According to r2SCAN+rVV10, SnHfO4 (P-421m) (+1.5% uniaxial strain along [110]) has a hole effective mass mh* harmonically averaged over directions of 1.704 m₀.

At the DFT (PBEsol) level, InSn2N (P63/mmc) (on the lattice of Ti2InN) shows an electronic density of states near the Fermi level (within about 0.2 eV) of 0.283 states/eV per atom.

At the MACE-MPA-0 (machine-learned potential) level, KTaO3 (Pm-3m) (+0.8% biaxial strain in the (111) plane) shows a lowest zone-center optical phonon frequency (negative if imaginary) of -81.12 cm⁻¹.

At the HSE06 hybrid DFT level, In2YN3 (P-3m1) shows a calculated smallest valence-to-conduction band gap at the same k-point of 1.755 eV.

According to MACE-MPA-0 (machine-learned potential), ordered PtGe0.5Si0.5 (P21/c) has a lowest zone-center optical phonon frequency (negative if imaginary) of 35.29 cm⁻¹.

According to r2SCAN meta-GGA, ordered ZrGe0.5Si1.5 (C2) has an E_f of -0.5 eV/atom.

At the PET-OMat-S (machine-learned potential) level, Ag3CsO2 (P-3m1) (+0.8% biaxial strain in the (0001) plane) shows a total energy per atom referenced to zero strain of 0.466 meV per atom and a mean in-plane stress σ∥ (positive = tensile) of 0.330 GPa.

At the PBE0 level, ordered SrTi0.5Zr0.5O3 (P4/mcc) shows a calculated smallest valence-to-conduction band gap at the same k-point of 4.891 eV.

According to DFT (PBEsol), ordered W0.5Mo0.5N (P3m1) (+0.75% uniaxial strain along [0001]) (remark: without LO-TO splitting) has a highest-frequency Γ mode without LO–TO splitting of 729 cm⁻¹.

According to DFT (PBEsol), CaMgGe (F-43m) (-3% biaxial strain in the (111) plane) (remark: without LO-TO splitting) has a highest-frequency Γ mode without LO–TO splitting of 242 cm⁻¹.

At the DFT (PBEsol) level, NbTiLaCsO6 (F-43m) shows a calculated energy band gap of 0.0 eV.

According to PET-OMat-S (machine-learned potential), Co3Mn3AsSbP (P-6) has a V/N of 13 A^3/atom.

At the DFT (PBE) level, FeMnLaGe2 (I-4m2) (remark: doubtful) shows a unit-cell parameter a of 4.120 angstrom, a lattice parameter c of 10.66 angstrom, a density of 7.250 g/cm³, an average nearest-neighbor distance of 2.586 angstrom, a min. Ge–1NN distance of 2.426 angstrom and a distance from Ge to its farthest first-shell neighbor of 2.426 angstrom.

According to DFT-LDA, ordered NbW0.5Mo0.5S4 (Pmm2) (+2% uniaxial strain along [100]) (remark: doubtful) has an electronic density of states near the Fermi level (within about 0.4 eV) of 0.441 states/eV per atom.

According to DFT (PBE), AlInO3 (Pm-3m) (at 9 GPa) has a V/N of 10 A^3/atom.

At the r2SCAN+rVV10 level, Ni2Zr3PdSi3 (P3m1) shows a calculated energy band gap of 0.0 eV.

According to DFT-LDA, α-Bi (at 1.5 GPa) (remark: doubtful) has an electronic density of states near the Fermi level (within about 0.2 eV) of 0.070 states/eV per atom.

According to DFT (PBE), Pd5Pt3Ge8 (Pm) (-0.5% biaxial strain in the (100) plane) has a V/N of 17 A^3/atom.

At the DFT-LDA level, ZnGeAs2 (R3m) shows an electronic density of states near the Fermi level (within about 0.2 eV) of 0.154 states/eV per atom, an avg. Fermi velocity vF of 4.891 10⁵ m/s, a G_VRH of 30.62 GPa, a Young's modulus (Voigt–Reuss–Hill average) of 80.14 GPa, a total energy with respect to the I-42d structure of 64.71 meV per atom and a νH of 0.308.

According to DFT (PBEsol), AgLaOS (P3m1) (+1.2% uniaxial strain along [1-100]) has a V/N of 21 A^3/atom. In experiments on unstrained AgLaOS (P4/nmm), the volume is 18.53 Å³/atom (diffraction).

According to SevenNet-0 (machine-learned potential), anatase-type ZrO2 (I41/amd) (-1% biaxial strain in the (001) plane) has a V/N of 15 A^3/atom. Experimentally, unstrained ZrO2 (P21/c) has a volume of 11.74 Å³/atom (diffraction).

At the PBE+D3(BJ) level, Sn3ZnO4 (I4mm) (-2% uniaxial strain along [001]) shows a hole effective mass mh* harmonically averaged over directions of 1.239 m₀, a total energy per atom referenced to zero strain of 1.016 meV per atom and a uniaxial stress (+ tensile, − compressive) of -0.748 GPa.

At the r2SCAN+rVV10 level, a two-dimensional crystal of WSeTe shows an ionisation energy of 5.0 eV.

At the DFT (PBEsol) level, Ga2AlAs3 (P3m1) (on the lattice of In2AlAs3) shows a calculated energy band gap of 0.0 eV.

At the DFT (PBE) level, BiNi2LaSi (I4mm) shows a density of 8.369 g/cm³, an average nearest-neighbor distance of 2.542 angstrom, a unit-cell parameter a of 4.297 angstrom, a lattice parameter c of 10.60 angstrom and an average nearest-neighbor distance at the 5-coordinate Bi site of 2.695 angstrom.

At the DFT (PBEsol) level, NbLi7O6 (R3) (+3% biaxial strain in the (10-10) plane, other dimensions held) shows an average nearest-neighbor distance of 1.951 angstrom, a min. O–1NN distance of 1.897 angstrom and a distance from O to its farthest first-shell neighbor of 2.125 angstrom.

According to AM05, SnTiBa2O6 (Fm-3m) has an E_f of -2.7 eV/atom.

At the DFT (PBEsol) level, TlAuSe2 (I-4m2) (+0.5% biaxial strain in the (001) plane) shows an electronic density of states near the Fermi level (within about 0.2 eV) of 0.711 states/eV per atom, an avg. Fermi velocity vF of 4.295 10⁵ m/s, a total energy per atom referenced to zero strain of 0.001 meV per atom and a mean in-plane stress σ∥ (positive = tensile) of 0.090 GPa.

At the DFT (PBEsol) level, andalusite (Al2SiO5) (+3% uniaxial strain along [001]) shows a me* of 0.43 m₀.

At the DFT (PBE) level, M'-TaLuO4 (P2/c) (+3% biaxial strain in the (001) plane, other dimensions held) shows a hole effective mass mh* harmonically averaged over directions of 2.698 m₀.

At the DFT (PBE) level, Na3PS2Se2 (Fmm2) shows a bulk modulus of 21 GPa.

According to MACE-MPA-0 (machine-learned potential), IrRu2HfO8 (Pmmm) (+4.5% biaxial strain in the (100) plane) has a V/N of 12 A^3/atom.